With HSEsol, we obtain for Au2Ge2BiSb in Pm (-0.5% uniaxial strain along [001]) (remark: doubtful: it relaxed to a cell whose proportions differ from the given one's by over 8%) a volume of 21.9 Å³/atom.
With r2SCAN, we obtain for cubic Y3AlN in Pm-3m (ε_biax = -0.8% in the (111) plane) a calculated Eg of 0.00 eV.
With PBE0-1/3, we obtain for orthorhombic In2O3 in Pbcn (remark: without LO-TO splitting) a highest optical phonon frequency at Γ of 643 cm^-1. In the lab, In2O3 (Ia-3) shows a highest zone-centre phonon of 636 cm⁻¹ (at 10 K, by Raman spectroscopy, on a single crystal).
Calculations on tetragonal ordered In0.8Al0.2Sb in I-4 with PBEsol yield a volume of 33.4 Å³/atom.
With PBEsol, we obtain for monoclinic WP2 in C2/m a formation energy of -0.48 eV atom⁻¹.
With PBEsol, we obtain for ZnNiP in F-43m a θD from elastic constants of 349.3 K.
With HISS+SOC, we obtain for cubic TiTaW2 in F-43m a D(E) averaged from about 0.2 eV below to about 0.2 eV above EF of 0.901 states/eV per atom and an average electron speed at the Fermi level of 5.560 10⁵ m/s.
With r2SCAN, we obtain for trigonal Al6P3AsSb2 in P3m1 (same cell size and shape as Ga6P3AsSb2) an average nearest-neighbour interatomic distance of 2.426 Å and an average Al-site bond length (4 nearest neighbors) of 2.481 Å.
Calculations on cubic ordered Ba0.5Sr0.5GeO3 in Fm-3m with MACE-MPA-0 (machine-learned potential) yield a formation energy of -2.26 eV atom⁻¹.
Calculations on tetragonal V8Pd in I4/mmm (at 1.5 GPa) with r2SCAN yield a unit-cell parameter a of 8.866 Å, a unit-cell edge length c of 3.042 Å, a ρ of 7.139 g cm⁻³, an average nearest-neighbour interatomic distance of 2.540 Å, a minimum first-shell distance around Pd of 2.638 Å and a distance from palladium to the furthest atom in its first coordination sphere of 3.042 Å.
With r2SCAN, we obtain for cubic Mg2Si a lowest zone-centre optic mode frequency (negative when imaginary) of 266.5 cm^-1, an isotropic average of the lattice thermal conductivity tensor at 300 K of 12.96 W/m·K and a κl,avg (300 K, no isotope scattering) of 14.11 W/m·K. Measurements on Mg2Si (Fm-3m) find a thermal conductivity of 7.9 W/(m K) (298 K, lattice part).
Calculations on orthorhombic BrF3 in Cmc2_1 with MACE-MPA-0+D3(BJ) (machine-learned potential) (remark: doubtful: it relaxed to a cell whose proportions differ from the given one's by over 8%; without LO-TO splitting) yield a highest optical phonon frequency at Γ of 593 cm^-1.
With WC, we obtain for LiTaOsGe in F-43m a lowest zone-centre optic mode frequency (negative when imaginary) of 171.6 cm^-1.
With SevenNet-l3i5 (machine-learned potential), we obtain for trigonal CsNa2ScP2O8 in P-3m1 a lowest zone-centre optic mode frequency (negative when imaginary) of -133.4 cm^-1.
With PBEsol, we obtain for monoclinic Ag2Tl in Cm a formation energy of 0.12 eV atom⁻¹.
Calculations on tetragonal Mn2FeZn in P4/mmm with PBEsol yield a volume of 11.6 Å³/atom.